When AuCl (I4₁/amd, no. 141) (+3% biaxial strain in the (001) plane) is calculated with SCAN, the calculated smallest direct gap is 1.993 eV.
When Hf₂MoC₃ (P3m1, no. 156) is calculated with PBEsol, the elastic constant C33 is 295.1 GPa, the elastic constant C44 is 33.21 GPa, the Poisson's ratio (Hill average) is 0.388, the longitudinal speed of sound in a polycrystal is 5.162 km/s, the transverse speed of sound in a polycrystal is 2.205 km/s and the elastic Debye temperature is 304.8 K.
We ran mBEEF on Ni₂KSe₂ (I4/mmm, no. 139) (at 4 GPa) and found that its density of states within about 0.2 eV of the Fermi level is 1.017 states/eV per atom.
We ran HSE06 on KLaS2 (R-3m) (-3% uniaxial strain along [1-100]) and found that its lowest optical phonon at the zone centre (negative if imaginary) is 90.62 cm⁻¹.
We ran PBEsol on VHf₃N₄ (Pmmm, no. 47) and found that its calculated band gap is 0.0 eV.
We ran r²SCAN on MgCrTeO6 (P312) and found that its density of states within about 0.2 eV of the Fermi level is 0.247 states/eV per atom, its spin polarisation near the Fermi level is 100 % and its largest spin moment on one atom is 1.871 μB.
When AlIn₂BSb₄ (Amm2, no. 38) is calculated with r²SCAN+D4, the density of states within about 0.2 eV of the Fermi level is 0.043 states/eV per atom.
When ZnRu₃SiGe (I4/mmm, no. 139) is calculated with PBEsol, the density of states within about 0.4 eV of the Fermi level is 0.612 states/eV per atom, the shear modulus (Hill average) is 86.96 GPa, the Young's modulus (Hill average) is 231.8 GPa, the highest zone-centre vibration of the computed cell is 327.6 cm⁻¹, the Poisson's ratio (Hill average) is 0.333 and the longitudinal speed of sound in a polycrystal is 5.897 km/s.
When LaRuRh2B (P4/mmm) is calculated with MACE-MPA-0 (machine-learned potential), the lowest optical phonon at the zone centre (negative if imaginary) is 90.27 cm⁻¹.
When V2Ca2O7 (P-1) is measured, the formation enthalpy is -2.905 eV/atom (298 K, Kubaschewski's thermochemical tables). When V₂Ca₂O₇ (P1̄, no. 2) is calculated with r²SCAN+rVV10 (remark: doubtful: the cell isn't fully relaxed), the formation energy is -3.1 eV per atom.
We ran PBEsol on CsVTeSe2 (P-1) and found that its elastic Debye temperature is 120.1 K.
We ran PET-MAD-S 1.6 (machine-learned potential) on Li₂NaCsSe₂ (P4mm, no. 99) and found that its formation energy is -1.3 eV per atom.
When ordered In₀.₅Al₀.₅S (I4/mcm, no. 140) is calculated with r²SCAN, the calculated band gap is 0.0 eV.
We ran PBEsol on BaCuIn5 (P4/mmm) and found that its volume is 25 Å³ per atom.
When La₄N₂Se₃ (C2/c, no. 15) is calculated with PBEsol, the lowest optical phonon at the zone centre (negative if imaginary) is 68.81 cm⁻¹.
Measurements on CuLa2O4 (Cmce) find a volume of 13.58 Å³/atom (diffraction). When T′-CuLa₂O₄ (I4/mmm, no. 139) is calculated with PET-OMAD-S (machine-learned potential), the volume is 14 Å³ per atom.
Experimentally, CsNO2 (Pm-3m) has a formation enthalpy of -0.921 eV/atom (298 K). When CsNO2 (Imm2) is calculated with PBEsol, the formation energy is -1.0 eV per atom.
We ran PET-OMAD-S (machine-learned potential) on Ru₂SrP₂ (I4/mmm, no. 139) and found that its bulk modulus is 88 GPa.
We ran PBEsol on ZrMg₂GeN₄ (Pmn2₁, no. 31) and found that its static dielectric constant is 11.
We ran HSE06 on TaTiPd2 (P4mm) and found that its calculated band gap is 0.0 eV.
When PbO2 (C2/m) (at 3 GPa) is calculated with SevenNet-0 (machine-learned potential), the lowest optical phonon at the zone centre (negative if imaginary) is 65.74 cm⁻¹.
We ran PET-MAD-S 1.6 (machine-learned potential) on ordered Si₀.₆₂₅Ge₀.₃₇₅ (Cm, no. 8) and found that its formation energy is 0.0 eV per atom.
We ran HSE06 on AlIn₃P₃Sb (R3m, no. 160) and found that its calculated band gap is 0.2 eV.
When NiTiGe half-Heusler is calculated with LDA, the calculated band gap is 0.7 eV.
We ran PBEsol on Zn₂TiZr₃N₂ (Pm, no. 6) and found that its volume is 15 Å³ per atom.
We ran PET-OMAD-S (machine-learned potential) on SnCuMgLi (F4̄3m, no. 216) and found that its volume is 16 Å³ per atom.
As measured, Pt (Fm-3m) has a volume of 15.09 Å³/atom (diffraction). We ran GFN1-xTB (tight binding) on Pt (I4/mmm, no. 139) and found that its volume is 17 Å³ per atom.
When BeCdO2 (I-42d) (+2% uniaxial strain along [100], other dimensions held) is calculated with SCAN+rVV10, the energy relative to the unstrained cell is 3.032 meV/atom and the uniaxial stress, positive in tension is 5.062 GPa.
When Hf₂Si (I4/mcm, no. 140) (-1% uniaxial strain along [110]) is calculated with r²SCAN, the volume is 18 Å³ per atom.
When AlCo₂Ge (P4/mmm, no. 123) is calculated with HSE06, the formation energy is -0.3 eV per atom.
We ran BEEF-vdW on Ag₂SbAlS₄ (I4̄, no. 82) and found that its lowest optical phonon at the zone centre (negative if imaginary) is 19.34 cm⁻¹.
We ran PET-MAD-S 1.6 (machine-learned potential) on GaAlPBi (Pmm2) and found that its lowest optical phonon at the zone centre (negative if imaginary) is 68.86 cm⁻¹, its mean lattice thermal conductivity at 300 K is 14.84 W/(m K) and its mean lattice thermal conductivity at 300 K with a single isotope of each element is 14.94 W/(m K).